DFT results

V substituting for Ta in Y2TaNbO8 in Cm (1 in 4) was studied in DFT-HSE06, where its energy of substitution equals 2.55 eV.
The neutral Va(Nb) defect (next to 12 Nb and 2 V) in Nb7V in I4/mmm (supercell size: 32 atoms, chemical potential limit: V-rich) was studied in DFT-PBEsol, where its E_f equals 2.96 eV.
Ir3Ni7 in C2/m was studied in v2-sregTM, where its calculated bandgap equals 0.00 eV.
Within DFT-PBEsol, Ba3Ag2Sn2 in C2/m is found to have a lowest zone-center optical phonon frequency (negative if imaginary) of 49.07 cm⁻¹.
ordered W0.75Mo0.25S0.5SeTe0.5 in P3m1 was studied in r2SCAN+D3(BJ), where its lattice parameter along the a axis equals 3.318 Å and its c equals 26.35 Å.
Within HISS, Ba5Sr4 in I4/mmm is found to have a density of states within about 0.4 eV of the Fermi energy of 1.261 states/eV per atom.
Within optB88-vdW, Cd substituting for Sb in famatinite Cu3SbS4 in I-42m (1 in 4) is found to have a density of states within about 0.4 eV of the Fermi energy of 0.466 states/eV per atom.
Within DFT (LDA), the W(Nb) defect in Rb2NbSeCl5 in I4mm (1 out of 4) is found to have a net μ_spin per cell of 1 μB and a largest local magnetic moment (spin contribution) of 0.796 μB.
Within DFT-PBEsol, Zn substituting for Sn in L12 Pt3Sn in Pm-3m (11.1% Zn) is found to have a density of states within about 0.4 eV of the Fermi energy of 0.399 states/eV per atom.
Within WC, ordered Hf2.5Ti1.5Ru in P1 is found to have a density of states within about 0.4 eV of the Fermi energy of 1.121 states/eV per atom.
Within DFT-r2SCAN, the (110) surface of Y2AuAg3 in P4mm (10.4 Å film) is found to have a work function φ of 3.63 eV.
The neutral O(i) defect in Mg14NbGa in P-6m2 (vs. pure elements, 32 atoms/cell) was studied in MS2 (remark: doubtful: it includes the strain energy of another functional's geometry), where its E_f equals -4.53 eV.
Within DFT-HSE06, Ca5Ag4Zn (110) in P4/mmm (10.3-Å-thick slab) is found to have a work function φ of 2.89 eV.
A neutral Ag-on-Se antisite in AgAlSe2 in P-4m2 (32-atom cell) was studied in SCAN+rVV10, where its net μ_spin per cell equals 1 μB and its largest local magnetic moment (spin contribution) equals 0.098 μB.
The Sb(Ti) defect in AgCrTiS4 in I212121 (1 out of 4) was studied in revTPSS (remark: doubtful), where its net μ_spin per cell equals 0.076 μB and its largest local magnetic moment (spin contribution) equals 2.798 μB.
Within DFT-PBEsol, L10 NiPt is found to have a density of states within about 0.4 eV of the Fermi energy of 1.503 states/eV per atom, a DOS spin polarization near EF of -34.05 % and a largest local magnetic moment (spin contribution) of 0.709 μB. Experiment gives Ni0.5Pt0.5 (alloy, Fm-3m) an ordered moment of 0.28 μB (for Ni, magnetic diffuse neutron scattering).
BaMg2AuSi in Fmm2 was studied in optB86b-vdW, where its density of states within about 0.4 eV of the Fermi energy equals 0.426 states/eV per atom.
Ir3RhCo4 (11-20) in R3m (5.3-Å-thick slab) was studied in DFT-PBEsol, where its density of states within about 0.2 eV of the Fermi energy equals 1.415 states/eV per atom, its DOS spin polarization near EF equals -19.75 % and its largest local magnetic moment (spin contribution) equals 1.897 μB.
Within DFT-PBEsol, SrNi2Zn3 in P6/mmm is found to have a density of states within about 0.4 eV of the Fermi energy of 0.500 states/eV per atom, a polycrystalline shear modulus in the Voigt-Reuss-Hill approximation of 43.70 GPa, an isotropic Young's modulus in the Voigt–Reuss–Hill (VRH) scheme of 113.2 GPa, an elastic tensor component C11 of 133.0 GPa, an elastic tensor component C12 of 50.91 GPa and an elastic tensor component C13 of 76.70 GPa.
Within DFT-HSE06, the Y(U) defect in UReB3 in P63/mmc (1 out of 6) is found to have a density of states within about 0.4 eV of the Fermi energy of 0.239 states/eV per atom.
Within DFT-HSE06, Mg4Co (001) in C2/c (11.7-Å-thick slab) is found to have a calculated bandgap of 0.00 eV.
Within DFT-r2SCAN, Fe2Pd8Al in C2/m is found to have a shortest interatomic distance d_min of 2.582 Å.
Rb substituting for K in FrKCl2 in R-3m (1 in 7) was studied in DFT-r2SCAN, where its lattice parameter along the a axis equals 4.722 Å, its c equals 23.79 Å, its average nearest-neighbor distance at the 6-coordinate dopant site equals 3.302 Å and its lattice volume change on a per-atom basis equals 1.076 %.
Within WC, the (0001) surface of Ni3Au2In2 in R-3m (6.7 Å film) is found to have a work function φ of 4.46 eV.
A 2D sheet of ordered W0.2Mo0.8Se2 in Cm (layer count 2) was studied in r2SCAN+SOC, where its hole effective mass (harmonic mean over directions) equals 1.276 m₀.
The Sb(Te) defect (next to 5 Pb and 1 Sn) in Pb3Sn2HgTe6 in Pm (1 out of 12) was studied in DFT-HSE06 (remark: doubtful: the cells may differ in a second way, such as a distortion that only some of them made, so their differences needn't come from the stated change), where its density of states within about 0.4 eV of the Fermi energy equals 0.272 states/eV per atom.
The (101) surface of Mg4NiCu in P4/mcc (6.0 Å film) was studied in DFT-r2SCAN, where its mean nearest-neighbour distance equals 2.524 Å, its distance between the top and bottom atomic planes of the slab equals 4.580 Å and its shortest interatomic distance d_min equals 2.378 Å.
Pb2Si2GeC3 in Amm2 was studied in DFT-r2SCAN, where its cell volume per atom equals 17.0 Å³ per atom.
Within DFT-PBEsol, the neutral H(i) defect in GaBP2 in P-4m2 (32-atom supercell) is found to have a net μ_spin per cell of 1 μB and a largest local magnetic moment (spin contribution) of 0.221 μB.
Within optB88-vdW, the neutral v(Zr) defect (site 1 of 2) in Zr3Pd12In in P4/mmm (vs. pure elements, 32 atoms/cell) (remark: doubtful: it includes the strain energy of another functional's geometry) is found to have an E_f of 4.36 eV.
Within rVV10, H substituting for O (site 3 of 4) in SrBi2O4 in C2/m (1 in 16) is found to have an energy of substitution of 4.01 eV.
Within DFT-PBEsol, TaW2MoP4 in P-6m2 is found to have a cell volume per atom of 14.5 Å³ per atom.